Calculated properties

ilmenite-type LiTaO3 (R-3)
functional: PET-MAD-S 1.6+D3(BJ) (machine-learned potential)
cell volume per atom: 11 Å³/atom
experiment: LiTaO3 (R3c): volume = 10.57 Å³/atom (293 K, diffraction)

α-quartz silicon dioxide, -4.5% biaxial strain in the (0001) plane, other dimensions held
functional: MACE-MPA-0 (machine-learned potential)
elastic strain energy: 16.09 meV/atom
average in-plane stress (σxx + σyy)/2 (tensile > 0): -4.686 GPa

monoclinic potassium bismuth niobium oxide K2BiNbO6 (Pm, no. 6), on the lattice of K2TaNbO6
functional: GGA-PBE
remark: doubtful
average DOS within approximately ±0.2 eV of the Fermi level: 0.060 states/eV per atom

trigonal IrCo2 intermetallic (P-3m1, no. 164), at 5 GPa
functional: GGA-PBEsol
remark: not the ground state
(V − V0)/V0: -1.776 %

monoclinic Mo3ReS5Se3 (Pm, no. 6), +2% uniaxial strain along [010]
functional: PBE+D3(BJ)
unit-cell edge length a: 5.500 Å
b-axis lattice constant: 3.254 Å
unit-cell edge length c: 12.26 Å
D_calc: 6.595 g/cm^3
mean nearest-neighbour distance: 2.421 Å
smallest first-neighbour distance of rhenium: 2.364 Å

RbSnBr2I (P4/mmm)
functional: GW (G0W0@PBE)
calculated Eg: 0.9 eV

orthorhombic AlTaO4 (aluminium tantalate) (Pnc2, no. 30)
functional: HSE
calculated Eg^dir: 5.461 eV

delafossite copper indium oxide (R-3m, no. 166), -3% uniaxial strain along [0001]
functional: r²SCAN
elastic strain energy: 10.06 meV/atom
axial stress under uniaxial loading (tensile positive): -7.638 GPa

rhombohedral WHfCAl (R3m, no. 160)
functional: MACE-MPA-0 (machine-learned potential)
G_VRH: 76.27 GPa
VRH Young's modulus: 201.1 GPa
stiffness matrix element C11: 298.8 GPa
stiffness matrix element C12: 114.2 GPa
stiffness matrix element C13: 126.2 GPa
stiffness matrix element C33: 329.8 GPa

monoclinic Cd3ZnSSe3 (Pm, no. 6), +0.8% biaxial strain in the (001) plane
functional: Stillinger-Weber (force field)
elastic strain energy: 1.163 meV/atom
average in-plane stress (σxx + σyy)/2 (tensile > 0): 0.913 GPa

MoAl3 (P4/mmm)
functional: EAM (force field)
cell volume per atom: 17 Å³/atom
experiment: MoAl3 (Cm): volume = 15.11 Å³/atom (diffraction)

alpha-sodium hydroxide (Cmcm, no. 63), +1.5% biaxial strain in the (001) plane
functional: GGA-PBEsol
electron band mass: 0.47 m₀

monoclinic yttrium scandium aluminum nitride Y2Sc3AlN6 (C2/m, no. 12)
functional: GGA-PBE
calculated Eg^dir: 1.097 eV

CuAu-ordered GaAlAs2
functional: MACE-MPA-0 (machine-learned potential)
G_VRH: 34.14 GPa
VRH Young's modulus: 88.73 GPa

4H-silicon carbide (P63mc, no. 186)
functional: DFT-LDA
calculated Eg: 2.2 eV
experiment: band gap = 3.26 eV (4H, below 5 K)

monoclinic hafnium zirconium titanium telluride HfZrTi2Te8 (P2/m, no. 10)
functional: PBE+D3(BJ)
remark: doubtful
average DOS within approximately ±0.4 eV of the Fermi level: 0.395 states/eV per atom

tetragonal PtZn intermetallic (P4/mmm, no. 123), on the lattice of NiZn
functional: PET-OMAD-S (machine-learned potential)
G_VRH: 158.7 GPa
VRH Young's modulus: 430.7 GPa
stiffness matrix element C11: 785.4 GPa
stiffness matrix element C12: 330.5 GPa
stiffness matrix element C13: 441.6 GPa
stiffness matrix element C33: 559.8 GPa

cubic sodium lanthanum tin oxide NaLaSn2O6 (Fm-3m, no. 225), at 5 GPa
functional: mBJ
remark: doubtful
hole effective mass (harmonic mean over directions): 1.415 m₀

tetragonal tin silicide SnSi5 (I-4m2, no. 119)
functional: GGA-PBEsol
cell volume per atom: 22 Å³/atom

orthorhombic Na4SSe (Amm2, no. 38)
functional: r²SCAN
ΔEf: -1.2 eV/atom

MnFeCo2Pt2Ni2 (P4/mmm)
functional: GGA-PBEsol
remark: doubtful: it includes the strain energy of another functional's geometry
ΔEf: -0.1 eV/atom

rhombohedral indium aluminum oxide InAlO3 (R3c, no. 161), +2.25% biaxial strain in the (0001) plane, other dimensions held
functional: GGA-PBEsol
mean nearest-neighbour distance: 1.966 Å
smallest first-neighbour distance of oxygen: 1.923 Å
maximum first-shell O–neighbour separation r_max: 2.299 Å

cubic AlSb (aluminum antimonide) (Pa-3, no. 205)
functional: GGA-PBE
remark: doubtful: the gap is so narrow that the bands may be crossed or inverted
calculated Eg: 0.0 eV
experiment: AlSb (phase not stated): band gap = 1.6 eV (indirect, conduction minimum near X)

LiPSe2 (P4/mmm)
functional: PET-OMat-S (machine-learned potential)
remark: without LO-TO splitting
highest phonon wavenumber at q = 0 (without LO–TO splitting): 344 cm⁻¹

B2 BePd (Pm-3m)
functional: GGA-PBE
average DOS within approximately ±0.2 eV of the Fermi level: 0.415 states/eV per atom
mean magnitude of the group velocity on the Fermi surface: 5.654 10⁵ m/s
intraband plasma frequency ωp (isotropic average): 7.051 eV
directionally averaged resistivity–mean free path product: 7.867 10⁻¹⁶ Ω m²

K4Sb3Br3 (Cm)
functional: GGA-PBEsol
unit-cell edge length a: 9.233 Å
b-axis lattice constant: 8.439 Å
unit-cell edge length c: 10.10 Å
D_calc: 3.513 g/cm^3
mean nearest-neighbour distance: 3.062 Å
conventional unit-cell parameter β: 113.8 degrees

trigonal titanium molybdenum nitride TiMoN2 (P-3m1, no. 164), +3% uniaxial strain along [1-100]
functional: TPSS
average DOS within approximately ±0.2 eV of the Fermi level: 0.316 states/eV per atom
mean magnitude of the group velocity on the Fermi surface: 3.349 10⁵ m/s

BaSrTi2O6 (Fm-3m), +1.5% biaxial strain in the (001) plane
functional: DFT-LDA
average in-plane stress (σxx + σyy)/2 (tensile > 0): 5.581 GPa

Al4Sb3P (P-43m)
functional: GGA-PBEsol
isotropic Poisson ratio (VRH): 0.273
Vickers hardness HV from an empirical formula: 4.880 GPa
longitudinal wave velocity of the polycrystalline aggregate: 5.133 km/s
aggregate shear-wave velocity VS: 2.871 km/s
θD^el: 318.4 K

β-sodium disulfide, +1.5% biaxial strain in the (11-20) plane
functional: GGA-PBEsol
remark: doubtful
average high-frequency dielectric constant: 4.260
static refractive index n(0) averaged over directions: 2.064

orthorhombic In4TeSe2S (Fmm2, no. 42), -2% biaxial strain in the (001) plane
functional: GGA-PBE
cell volume per atom: 29 Å³/atom

Al6PAs5 (P3m1)
functional: GGA-PBEsol
ΔEf: -0.5 eV/atom